Computed values

Compound	Space group	Case	Functional	Remark	Top optical phonon [cm⁻¹]	observed
bismuth selenobromide	P2₁/m, #11	+3.38% shear strain between [010] and [100]	rVV10	without LO-TO splitting	171	BiSeBr (Pnma): highest zone-centre phonon = 180 cm⁻¹ (film, Raman)
Mg₂YAu₂	I4/mmm, #139	-	DFT-r2SCAN	without LO-TO splitting	332	-